Crystal	Symmetry	Case	Functional	Remark	Result	measured
CaAuZn₃	Cmcm, #63	(1 1 0)-oriented surface, thickness t = 5.1 Å	vdW-DF3-opt2	doubtful: it includes the strain energy of another functional's geometry	surface energy σ 0.85 J m-2	-
Y₃Cu₂Zn₄	C2/m, #12	-	DFT-r2SCAN	-	shortest interatomic contact 2.493 Å	-
CaAu₂AgZn₂	P3̄m1, #164	(112̄0)-oriented surface, thickness t = 8.9 Å	DFT-r2SCAN	-	surface energy σ 1.00 J m-2	-
LaAuAl	Imm2, #44	-	PET-MAD-S 1.6 (machine-learned potential)	without LO-TO splitting	highest optical phonon frequency at Γ 266 cm⁻¹	-
Rb₂CuTaS₄	Fddd, #70	(1 0 0)-oriented surface, thickness t = 4.1 Å	DFT-r2SCAN	-	work function 3.54 eV	-
Zr₃PtNiAuZn₃	P3, #143	neutral Au antisite on the Zr site, 27-site supercell, all Δμ = 0 relative to the elemental phases	DFT (LDA)	doubtful: it includes the strain energy of another functional's geometry	formation energy 1.82 eV	-
Ti₂NbAl₃	Cmmm, #65	In-for-Al substitution (next to 4 Al, 2 Nb and 6 Ti), 1 out of 18	SevenNet-0 (machine-learned potential)	-	ΔE_sub 0.75 eV	-
V₈Au	I4/mmm, #139	(1 0 0)-oriented surface, thickness t = 17.7 Å	r²SCAN+SOC	doubtful: a missing or small moment may come from starting with too little spin, or none	mean density of states in a window of roughly ±0.2 eV centred on EF 1.129 states/eV per atom	-
AuAg₄	-	(001) film, thickness ≈ 10 Å, indexed as {100} in the underlying cubic cell, Cu substituted for the outermost Ag	LDA (VWN)	-	mean density of states in a window of roughly ±0.2 eV centred on EF 0.252 states/eV per atom	-
Cu₃Si	P6₃/mmc, #194	-	DFT-HSE06	-	calculated Eg 0.00 eV	-
Ba₂SrMnS₆	Fm3̄m, #225	-	DFT-HSE06	-	calculated Eg 0.00 eV	-
ScAl₂Si	I4̄m2, #119	-	DFT-r2SCAN	-	mean atomic volume 16.4 A^3/atom	-
ZrNiGa	P6̄2m, #189	Y-for-Zr substitution, 1 out of 9	DFT-r2SCAN	-	ΔE_sub 0.20 eV	-
Rh₉Co₂Zn	P4/mmm, #123	neutral O at an interstitial site, 48 atoms per supercell	r²SCAN+rVV10	-	mean density of states in a window of roughly ±0.4 eV centred on EF 0.992 states/eV per atom; spin polarisation in the vicinity of the Fermi level -24.19 %; maximum local spin moment 2.277 Bohr magnetons	-
YMnPdSi₂	I4̄m2, #119	(1 0 0)-oriented surface, thickness t = 8.0 Å	DFT-HSE06	-	calculated Eg 0.00 eV	-
wurtzite-stannite Ag₂ZnSiS₄	-	-	PET-OMat-S (machine-learned potential)	-	bulk modulus B 59 GPa	-
V₂GaC	P6₃/mmc, #194	Ru-for-vanadium substitution, 1 out of 16	r²SCAN+rVV10	-	mean density of states in a window of roughly ±0.4 eV centred on EF 0.556 states/eV per atom	-
beta-Sr2SiO4	P21/c	-	DFT-r2SCAN	-	cell length a 5.674 Å; b 7.089 Å; c lattice constant 11.01 Å; angle between the a and c axes of the conventional cell 117.8 deg	a = 5.661, b = 7.081 Å (298 K, synchrotron powder X-ray diffraction, on the paper's own axes)
Na₂ZnSnS₄	I4̄2m, #121	-	DFT-r2SCAN	-	calculated Eg 1.86 eV	Na2ZnSnS4 (tetragonal, I-4): band gap = 3.1 eV
MgCd₂HgS₄	I4̄2m, #121	Cu-for-Mg substitution, 1 out of 4	DFT-r2SCAN	doubtful	net spin magnetisation per cell 0.407 Bohr magnetons; maximum local spin moment 0.168 Bohr magnetons	-
Ta4N3	Fmmm	-	DFT-r2SCAN	-	mean density of states in a window of roughly ±0.4 eV centred on EF 0.303 states/eV per atom	-
MgSn₄Te₅	C2/m, #12	neutral Te-site vacancy (site 2 of 3), 30-site supercell, all Δμ = 0 relative to the elemental phases	DFT-PBEsol	-	formation energy 2.04 eV	-
Bi2OS2	P4/nmm	-	DFT (LDA)	-	calculated largest energy gap near the Fermi level 0.910 eV; calculated gap between the highest occupied and lowest unoccupied levels 0.910 eV	optical gap = 0.99 eV (from a Tauc plot that assumes a direct transition, at an unstated temperature, by diffuse reflectance, on a powder)
WMoO6	Pm	-	DFT-r2SCAN	doubtful: it includes the strain energy of another functional's geometry	formation energy per atom -2.14 eV atom⁻¹	-
WFeIr₂	P4/mmm, #123	neutral W-site vacancy, 32-site supercell, all Δμ = 0 relative to the elemental phases	PET-OMat-S (machine-learned potential)	-	formation energy 2.07 eV	-
V2O5	C2/m	-	HSE06+D3	-	mean atomic volume 13.1 A^3/atom	volume = 12.42 Å³/atom (diffraction)
YScAgCu	F4̄3m, #216	(1 1 0)-oriented surface, thickness t = 9.7 Å	DFT-PBEsol	-	surface energy σ 1.16 J m-2	-
Pb4SSe3	P21/m	-	DFT-PBEsol	without LO-TO splitting	highest optical phonon frequency at Γ 181 cm⁻¹	-
La₂RuSi	R3m, #160	neutral native Ru interstitial, 28 atoms per supercell	rev-vdW-DF2	doubtful: the average over energy may be far from the value at the Fermi level itself, and can even change the other way	mean density of states in a window of roughly ±0.4 eV centred on EF 0.945 states/eV per atom	-
Sr2Ir3AgGa4	P-4m2	neutral O interstitial, 30-atom cell, from the pure elements	MACE-MPA-0 (machine-learned potential)	-	formation energy -1.91 eV	-
NaScBi2O6	R3	-	DFT-HSE06	-	calculated largest energy gap near the Fermi level 2.157 eV; calculated gap between the highest occupied and lowest unoccupied levels 1.761 eV	-
Ca₂NbPt₃Ge₄	P4̄m2, #115	-	DFT-PBEsol	-	mean density of states in a window of roughly ±0.4 eV centred on EF 0.455 states/eV per atom	-